DFT results

hybrid DFT (HSE06) gives PtRu2 (No. 187) (remark: without LO-TO splitting) a maximum zone-center phonon frequency (no LO-TO splitting) of 287 cm-1.

DFT-PBEsol predicts that Al5Rh3Cu2 (No. 123) (remark: without LO-TO splitting) has a maximum zone-center phonon frequency (no LO-TO splitting) of 384 cm-1.

DFT-PBEsol gives InZnF6 (No. 148) ([0001]–[1-100] shear strain: +1.8%) (remark: without LO-TO splitting) a maximum zone-center phonon frequency (no LO-TO splitting) of 537 cm-1.

DFT (r2SCAN) gives Al3Ni2Pt (No. 123) (remark: without LO-TO splitting) a maximum zone-center phonon frequency (no LO-TO splitting) of 368 cm-1.

PET-OMAD-S (machine-learned potential) predicts that ordered SnS0.75Te0.25 (No. 12) (remark: without LO-TO splitting) has a maximum zone-center phonon frequency (no LO-TO splitting) of 194 cm-1.

PET-OMat-S (machine-learned potential) predicts that Ga4BaSi3 (No. 123) (remark: without LO-TO splitting) has a maximum zone-center phonon frequency (no LO-TO splitting) of 327 cm-1.

DFT (r2SCAN) predicts that ordered Ge1.5Si1.5C (No. 25) (at a pressure of 3 GPa) (remark: without LO-TO splitting) has a maximum zone-center phonon frequency (no LO-TO splitting) of 650 cm-1.

DFT (r2SCAN) gives HfZnCu2S2Te2 (No. 42) (at a pressure of 4 GPa) (remark: without LO-TO splitting) a maximum zone-center phonon frequency (no LO-TO splitting) of 372 cm-1.

r2SCAN+D4 gives Ca3BBiO3 (No. 194) (remark: without LO-TO splitting) a maximum zone-center phonon frequency (no LO-TO splitting) of 1272 cm-1.

DFT (r2SCAN) predicts that GaZnY (No. 186) (at a pressure of 4 GPa) (remark: without LO-TO splitting) has a maximum zone-center phonon frequency (no LO-TO splitting) of 231 cm-1.

SevenNet-0 (machine-learned potential) predicts that AlSc2LaN4 (No. 47) (remark: without LO-TO splitting) has a maximum zone-center phonon frequency (no LO-TO splitting) of 651 cm-1.

PET-MAD-S 1.6 (machine-learned potential) predicts that Pb4SnS4Se (R-3m) (-2% biaxial strain in the (0001) plane) (remark: without LO-TO splitting) has a maximum zone-center phonon frequency (no LO-TO splitting) of 256 cm-1.

In experiments on unstrained NbAs (body-centred tetragonal, non-centrosymmetric (C4v), I41md), the highest zone-centre phonon is 275 cm⁻¹ (single crystal, 300 K, Raman spectroscopy). vdW-DF3-opt2 predicts that NbAs (No. 109) (-2% (110) biaxial strain) (remark: without LO-TO splitting) has a maximum zone-center phonon frequency (no LO-TO splitting) of 299 cm-1.

MACE-MPA-0 (machine-learned potential) gives TiCu2Ag2Se4 (No. 121) (constrained to the Ag2Cu2TiS4 lattice) (remark: without LO-TO splitting) a maximum zone-center phonon frequency (no LO-TO splitting) of 321 cm-1.

hybrid DFT (HSE06) gives Rb2PoCl6 (No. 87) (remark: without LO-TO splitting) a maximum zone-center phonon frequency (no LO-TO splitting) of 289 cm-1.

MEAM (force field) predicts that β-MnNi (remark: without LO-TO splitting) has a maximum zone-center phonon frequency (no LO-TO splitting) of 311 cm-1.

In experiments on unstrained VO2 (low-temperature phase, P21/c), the highest zone-centre phonon is 710 cm⁻¹ (infrared-active, E perpendicular to a_m, infrared spectroscopy). DFT (r2SCAN) gives rutile VO2 (uniaxial [110] strain of +2%, laterally clamped) (remark: without LO-TO splitting) a maximum zone-center phonon frequency (no LO-TO splitting) of 618 cm-1.

DFT (LDA) predicts that Cu2YMg (No. 225) (remark: without LO-TO splitting) has a maximum zone-center phonon frequency (no LO-TO splitting) of 245 cm-1.

DFT-PBEsol predicts that Sn2VTa (No. 107) (at a pressure of 2 GPa) (remark: without LO-TO splitting) has a maximum zone-center phonon frequency (no LO-TO splitting) of 228 cm-1.

DFT (r2SCAN) gives ordered MgS0.5Te0.5 (No. 156) (remark: without LO-TO splitting) a maximum zone-center phonon frequency (no LO-TO splitting) of 369 cm-1.

DFT (r2SCAN) gives GaAl3As2Bi2 (P3m1) (remark: without LO-TO splitting) a maximum zone-center phonon frequency (no LO-TO splitting) of 350 cm-1.

hybrid DFT (HSE06) predicts that TiPSe (Immm) (remark: without LO-TO splitting) has a maximum zone-center phonon frequency (no LO-TO splitting) of 427 cm-1.

DFT (LDA) gives AgNCO (No. 63) (+1% (100) biaxial strain) (remark: doubtful: it relaxed to a cell whose proportions differ from the given one's by over 8%; without LO-TO splitting) a maximum zone-center phonon frequency (no LO-TO splitting) of 2178 cm-1.

DFT (r2SCAN) predicts that CsIBr2 (No. 166) (remark: without LO-TO splitting) has a maximum zone-center phonon frequency (no LO-TO splitting) of 163 cm-1.